r2SCAN meta-GGA predicts that delafossite PtCoO2 (+1.5% uniaxial strain parallel to [0001]) has a calculated E_gap of 0.00 eV. Measurements on unstrained PtCoO2 (delafossite 3R, R-3m) find a band gap of 0 eV (metallic, no gap).
HSE12 gives the hafnium silicide Hf2Si in Pnma a volume of 19.2 Å3/atom.
PET-OMAD-S (machine-learned potential) predicts that intermetallic ScNi in Pm-3m has a polycrystalline longitudinal sound velocity of 5.528 km/s, a transverse acoustic velocity v_T in polycrystalline form of 2.872 km/s and an elastic Debye temperature θ_D of 386.3 K.
HSE06 hybrid DFT gives Cu3AsSe4 in Pc an electronic density of states near the Fermi level (within about 0.4 eV) of 0.469 states/eV per atom.